Calculated properties

1. tetragonal AgHg2GaS4 (silver mercury gallium sulfide) (space group I-42m), +2% biaxial strain in the (001) plane: LDA lowest optical phonon frequency at Γ (imaginary shown as negative) 28.18 cm⁻¹
2. tetragonal tantalum disilicide (space group P4/nmm): r2SCAN+SOC volume per atom 15.3 Å³ per atom [measured: TaSi2 (P6422): volume = 14.47 Å³/atom (diffraction)]